r2SCAN meta-GGA predicts that TaScMg2O6 (R3) ((0001) biaxial strain, ε = +1.5%) (remark: without LO-TO splitting) has a top optical phonon of 776 cm⁻¹.
DFT (PBEsol) gives kagome-staircase V2Ni3O8 a net moment of 0.46 μB per atom.
DFT (PBEsol) predicts that Ti3Ta2NbW3Al3 (Imm2) has a shear modulus (Hill average) of 60.32 GPa, a Young's modulus (Hill average) of 163.5 GPa, an energy of mixing from TiNbWAl and TiTaWAl in the F-43m structure of -0.157 meV/atom, a Poisson's ratio (Hill average) of 0.355, a longitudinal speed of sound in a polycrystal of 5.036 km/s and a transverse speed of sound in a polycrystal of 2.386 km/s.
DFT (PBEsol) gives NbCuAg2Te4 (P-42m) a mean electron mass of 0.96 electron masses.
DFT (PBEsol) gives AlIn2Sc3N6 (P-3m1) an energy of formation of -1.12 eV per atom.
r2SCAN meta-GGA predicts that In5N2As3 (Imm2) has a lowest optical phonon at the zone centre (negative if imaginary) of 47.07 cm⁻¹.
HSE12s gives SnSrCs2Te4 (I-42m) a calculated smallest direct gap of 2.235 eV.
DFT-LDA gives Cu2CaTe2 (P-3m1) a volume of 22.1 Å³ per atom.
MS0 predicts that SnNbZr (I4/mmm) has a density of states within about 0.2 eV of the Fermi level of 0.532 states/eV per atom.
r²SCAN+SOC predicts that Ag4MgCaSe8 (I-4) has a volume of 23.5 Å³ per atom.
DFT (PBEsol) predicts that MnSr2O3 (Immm) (-0.5% strain applied along the [010] axis) has a net moment of 0.53 μB per atom.
r2SCAN meta-GGA predicts that AlGaSb2 (I-42d) has a mean electron mass of 0.16 electron masses.
DFT-LDA gives Al4InP5 (I-4) a calculated smallest direct gap of 1.945 eV.
PBEsol+DMFT predicts that CuCdOS (P4/nmm) has a largest lasting moment of a d shell in the paramagnet of 0.723 μB and a largest instantaneous moment of a d shell of 0.881 μB.
HSE06 hybrid DFT gives PdPt (P6_3/mmc) (same cell size and shape as PtAu) a density of states within about 0.2 eV of the Fermi level of 1.361 states/eV per atom and a mean Fermi velocity of 3.803 10⁵ m/s.
DFT (PBEsol) gives Ca2LiAsO (P4/mmm) a bulk modulus of 68 GPa.
DFT-LDA gives CuSi (Immm) (remark: doubtful: it includes the strain energy of another functional's geometry) an energy of formation of 0.02 eV per atom.
MEAM (force field) predicts that Fe7Mn (Fm-3m) has a volume of 11.8 Å³ per atom.
RS-DDH predicts that TiZr2HfO8 (P-42m) ((100) biaxial strain, ε = +0.5%) has a calculated band gap of 5.41 eV.
r²SCAN+D3(BJ)-ATM predicts that Sn2S3Se (P-1) ((100)-plane biaxial strain: +1.6%, cell clamped out of plane) has an energy relative to the unstrained cell of 5.885 meV/atom and a mean in-plane stress, positive in tension of 2.327 GPa.
PET-MAD-S 1.6 (machine-learned potential) gives Al3ScN4 (P3m1) a mean lattice thermal conductivity at 300 K of 88.23 W/(m K), a lattice thermal conductivity across the c axis at 300 K of 111.7 W/(m K), a lattice thermal conductivity along the c axis at 300 K of 41.26 W/(m K) and a mean lattice thermal conductivity at 300 K with a single isotope of each element of 88.30 W/(m K).
r2SCAN meta-GGA gives Ba2MgS2Br2 (I4/mmm) a lowest optical phonon at the zone centre (negative if imaginary) of 53.26 cm⁻¹, a mean electronic relative permittivity of 3.957, a long-wavelength refractive index (mean over directions) of 1.989 and a birefringence (extraordinary less ordinary index) of -0.024.
HSE06 hybrid DFT predicts that KSbS2 (C2/c) (-0.75% strain applied along the [010] axis) has a calculated band gap of 2.29 eV. In the lab, unstrained KSbS2 (C2/c) shows a band gap of 1.67 eV (polycrystal, 300 K, database entry flagged as not calculated).
MS2 gives SiGe (P-6m2) an energy relative to the zinc blende structure of 2.18 meV/atom.